DFT results

* CrIrTe [Cmcm, No. 63], pressurized to 6 GPa: rVV10 mean atomic volume 19.2 A^3/atom
* Np$_3$Te$_4$ [I$\bar{4}$3d, No. 220]: r2SCAN mean atomic volume 30.7 A^3/atom [measured: volume 29.71 Å³/atom (diffraction)]
* Al$_4$IrRh$_3$ [P4/mmm, No. 123], biaxially strained by +1% in the (110) plane: CHGNet 0.3.0 (machine-learned potential) mean atomic volume 13.8 A^3/atom
* LaGaAsBi [C2221], at 2 GPa: PBEsol mean atomic volume 25.1 A^3/atom
* δ-NTa [Fm$\bar{3}$m, No. 225]: PBEsol mean atomic volume 10.5 A^3/atom [measured: NTa (P6/mmm): volume 11.31 Å³/atom (diffraction)]
* F$_6$In$_2$MnZn [Fm$\bar{3}$m, No. 225], -3% axial strain in the [110] direction: PBEsol+U mean atomic volume 14.4 A^3/atom
* SnGeP2 [I-42d]: r2SCAN-L mean atomic volume 22.9 A^3/atom
* Ir7NiGe4 [C2/m]: optPBE-vdW mean atomic volume 14.7 A^3/atom